{"formula": "hexagonal TaMoS2Se2", "sg": "P-6m2", "xc": "r2SCAN+D3(BJ)", "remark": "without LO-TO splitting", "highest phonon wavenumber at q = 0 (without LO–TO splitting) [cm^-1]": 400}
{"formula": "WC-type NbN", "case": "at 8 GPa", "xc": "PET-OMat-S (machine-learned potential)", "remark": "without LO-TO splitting", "highest phonon wavenumber at q = 0 (without LO–TO splitting) [cm^-1]": 560}
{"formula": "rock-salt ZrC", "sg": "Fm-3m", "xc": "PBE", "remark": "without LO-TO splitting", "highest phonon wavenumber at q = 0 (without LO–TO splitting) [cm^-1]": 421, "lab value": "zone-centre TO phonon = 434 cm⁻¹ (zone-centre optical mode, TO and LO not distinguished)"}
{"formula": "InAlAsSb", "sg": "Pmm2", "xc": "MACE-MPA-0+D3(BJ) (machine-learned potential)", "remark": "without LO-TO splitting", "highest phonon wavenumber at q = 0 (without LO–TO splitting) [cm^-1]": 316}
{"formula": "trigonal ordered WSe1.75Te0.25", "sg": "P3m1", "case": "-1.2% biaxial strain in the (0001) plane", "xc": "PET-MAD-S 1.6+D3(BJ) (machine-learned potential)", "remark": "without LO-TO splitting", "highest phonon wavenumber at q = 0 (without LO–TO splitting) [cm^-1]": 315}
{"formula": "orthorhombic CsCaI2Br", "sg": "Pmmm", "case": "+1% biaxial strain in the (001) plane", "xc": "PBEsol", "remark": "without LO-TO splitting", "highest phonon wavenumber at q = 0 (without LO–TO splitting) [cm^-1]": 210}
{"formula": "tetragonal TiO2", "sg": "P42/nmc", "xc": "PBE", "remark": "without LO-TO splitting", "highest phonon wavenumber at q = 0 (without LO–TO splitting) [cm^-1]": 633, "lab value": "TiO2 (rutile, P42/mnm): highest zone-centre phonon = 826 cm⁻¹ (B2g, highest Raman-active mode)"}
{"formula": "trigonal ordered Sn0.25Si0.25Ge0.5", "sg": "P3m1", "case": "+1.2% uniaxial strain along [11-20]", "xc": "GFN1-xTB (tight binding)", "remark": "without LO-TO splitting", "highest phonon wavenumber at q = 0 (without LO–TO splitting) [cm^-1]": 377}
{"formula": "hexagonal CoPd", "sg": "P-6m2", "case": "+1.5% uniaxial strain along [0001]", "xc": "PBEsol", "remark": "without LO-TO splitting", "highest phonon wavenumber at q = 0 (without LO–TO splitting) [cm^-1]": 250}
{"formula": "Bi2Se3", "case": "two-dimensional crystal", "xc": "LDA", "remark": "without LO-TO splitting", "highest phonon wavenumber at q = 0 (without LO–TO splitting) [cm^-1]": 185}
{"formula": "In4TeSe2S", "sg": "P3m1", "xc": "PBE+D3(BJ)", "remark": "without LO-TO splitting", "highest phonon wavenumber at q = 0 (without LO–TO splitting) [cm^-1]": 245}
{"formula": "rhombohedral ordered Sc0.5Ga0.5N", "sg": "R-3m", "xc": "PBE", "remark": "without LO-TO splitting", "highest phonon wavenumber at q = 0 (without LO–TO splitting) [cm^-1]": 619}
{"formula": "MoNiSi", "sg": "F-43m", "xc": "PBEsol", "remark": "without LO-TO splitting", "highest phonon wavenumber at q = 0 (without LO–TO splitting) [cm^-1]": 300}
{"formula": "trigonal HfMoN2", "sg": "P-3m1", "xc": "PET-OMat-S (machine-learned potential)", "remark": "without LO-TO splitting", "highest phonon wavenumber at q = 0 (without LO–TO splitting) [cm^-1]": 510}
{"formula": "ice VIII (H2O)", "sg": "I41/amd", "xc": "PBE+D3(BJ)", "remark": "without LO-TO splitting", "highest phonon wavenumber at q = 0 (without LO–TO splitting) [cm^-1]": 3447, "lab value": "highest zone-centre phonon = 3477 cm⁻¹ (powder, 100 K, Raman scattering)"}
{"formula": "trigonal Zn3S2Te", "sg": "P3m1", "xc": "PET-OMAD-S (machine-learned potential)", "remark": "without LO-TO splitting", "highest phonon wavenumber at q = 0 (without LO–TO splitting) [cm^-1]": 330}
{"formula": "orthorhombic CoPdNi2", "sg": "Pmm2", "xc": "PBEsol", "remark": "without LO-TO splitting", "highest phonon wavenumber at q = 0 (without LO–TO splitting) [cm^-1]": 279}
{"formula": "cubic Li2AgSn", "sg": "F-43m", "xc": "RPBE", "remark": "without LO-TO splitting", "highest phonon wavenumber at q = 0 (without LO–TO splitting) [cm^-1]": 327}
{"formula": "zinc-blende InAs", "sg": "F-43m", "xc": "PBE+D3(BJ)", "remark": "without LO-TO splitting", "highest phonon wavenumber at q = 0 (without LO–TO splitting) [cm^-1]": 211, "lab value": "highest zone-centre phonon = 217.3 cm⁻¹ (zinc blende, 300 K, Raman)"}
{"formula": "orthorhombic InGaNAs", "sg": "Pmm2", "xc": "PET-OMat-S (machine-learned potential)", "remark": "without LO-TO splitting", "highest phonon wavenumber at q = 0 (without LO–TO splitting) [cm^-1]": 423}
{"formula": "AlBN2", "sg": "Cm", "case": "+1.6% biaxial strain in the (100) plane", "xc": "PBEsol", "remark": "without LO-TO splitting", "highest phonon wavenumber at q = 0 (without LO–TO splitting) [cm^-1]": 1099}
{"formula": "Pb2ZrTiO6", "sg": "P4/mmm", "xc": "MACE-MPA-0+D3(BJ) (machine-learned potential)", "remark": "without LO-TO splitting", "highest phonon wavenumber at q = 0 (without LO–TO splitting) [cm^-1]": 738}
{"formula": "monoclinic ordered Ta0.5Nb0.5GeSi", "sg": "Cm", "xc": "PET-OMAD-S (machine-learned potential)", "remark": "without LO-TO splitting", "highest phonon wavenumber at q = 0 (without LO–TO splitting) [cm^-1]": 307}
{"formula": "rhombohedral CoCu3", "sg": "R-3m", "xc": "EAM (force field)", "remark": "without LO-TO splitting", "highest phonon wavenumber at q = 0 (without LO–TO splitting) [cm^-1]": 290}